First-principles data

We ran PBE on Si6O11Cl2 (Fmm2) and found that its ρ_calc is 1.88 g/cm³, its decomposition energy (negative if stable) is 17 meV/atom and its E_coh per atom is 5.97 eV atom⁻¹.

When CePtSi (I4_1md) is calculated with PBE, the ρ_calc is 9.56 g/cm³, the decomposition energy (negative if stable) is -68 meV/atom, the E_coh per atom is 5.93 eV atom⁻¹ and the DOS at the Fermi level is 1.58 per eV per atom.

When ReO3-type uranic oxide is calculated with r2SCAN, the calculated min. direct gap is 2.01 eV. Experiment gives UO3 (P21) a band gap of 2.17 eV (experimental value quoted from Idriss).

When calcium dihydride (CaH2) (Fm-3m) is calculated with QSGW with the vertex, the Eg (QSGW with vertex corrections) is 2.58 eV and the Eg^dir (QSGW + vertex) is 5.72 eV.

We ran r2SCAN+rVV10 on Cs2CuFeO4 (I-4) and found that its volume per atom is 17.6 Å³ per atom.

We ran r2SCAN on MgMn2As2 (P4_2/nmc) and found that its net magnetic moment μ is 0.00 Bohr magnetons per atom.

When Sc3PbB (Pm-3m) is calculated with r2SCAN, the rigidity modulus is 72.2 GPa and the E-modulus is 168 GPa.

When CsSe3Cl (P2) is calculated with r2SCAN, the volume per atom is 36.3 Å³ per atom.

When Sr2MnVO6 (I4/mmm) is calculated with r2SCAN, the ρ_calc is 5.44 g/cm³ and the E_coh per atom is 5.66 eV atom⁻¹.

We ran r2SCAN+rVV10 on monogermane (GeH4) (P2_12_12_1) and found that its ρ_calc is 1.98 g/cm³, its decomposition energy (negative if stable) is 104 meV/atom and its E_coh per atom is 2.58 eV atom⁻¹.

When ζ-Ta4C3 (R-3m) is calculated with r2SCAN, the ρ_calc is 14.68 g/cm³, the decomposition energy (negative if stable) is -3 meV/atom, the E_coh per atom is 8.53 eV atom⁻¹ and the DOS at the Fermi level is 0.20 per eV per atom.

We ran PBE on HP-bismuth sesquioxide and found that its ρ_calc is 9.17 g/cm³, its decomposition energy (negative if stable) is 44 meV/atom and its E_coh per atom is 4.03 eV atom⁻¹. In the lab, Bi2O3 (P21/c) shows a cohesive energy of 1735.6 kJ/mol (298 K, enthalpy of atomisation at 298.15 K). In the lab, Bi2O3 (bismite, P21/c) shows a density of 9 g/cm³.

When YMgTl (F-43m) is calculated with r2SCAN, the calculated band-gap energy is 0.49 eV.

When Na3AgFe2O6 (C2/m) is calculated with r2SCAN+U, the ρ_calc is 4.80 g/cm³ and the decomposition energy (negative if stable) is 52 meV/atom.

We ran r2SCAN on K2S2O7 (P1) and found that its decomposition energy (negative if stable) is 18 meV/atom.

When ordered Hf0.5Zr0.5O (P-6) is calculated with r2SCAN, the volume per atom is 12.7 Å³ per atom.

When Tl3Cl5 (P-42m) is calculated with HSE06, the calculated min. direct gap is 2.57 eV.

When RuVAsO6 (P4_2nm) is calculated with r2SCAN, the formation energy from the elements is -1.70 eV atom⁻¹.

When KBiHfS4 (Pmm2) is calculated with r2SCAN, the ρ_calc is 4.53 g/cm³ and the E_coh per atom is 4.35 eV atom⁻¹.

When ThSnI6 (P-31c) is calculated with HSE06, the calculated min. direct gap is 2.64 eV.

We ran mBJ on BeCN2 (Cmc2_1) and found that its calculated difference between the lowest direct gap and the fundamental band gap in mBJ is 1.4 eV.

We ran the learned potential PET-OMATPES, at its own relaxed structure and not DFT's on Be2CrN2 (I4/mmm) and found that its volume of the structure optimised with an ML potential alone is 10.23 Å³ per atom, its E_form (relaxed and evaluated with an ML potential) is -0.610 eV atom⁻¹ and its ML-predicted energy above hull at the ML-relaxed geometry is 436 meV/atom.

We ran PET-MAD, harmonic (on a structure that the potential relaxed and DFT didn't) on TiRuAs (P-62m) and found that its minimum optical mode frequency at Γ from a machine-learning force field (MLFF, imaginary modes negative) is 31 cm-1, its highest zone-centre mode wavenumber from an ML force field neglecting LO/TO splitting is 299 cm-1, its lowest cell-doubling zone-boundary phonon frequency (MLIP, imaginary modes shown as negative) is -43 cm-1, its largest imaginary phonon frequency from a machine-learning potential (given as negative, 0 if none) is -43 cm-1 and its highest phonon frequency from a machine-learned interatomic potential is 317 cm-1.

We ran HSE06 on LiEuF3 (P6_3/m) and found that its volume per atom is 11.7 Å³ per atom.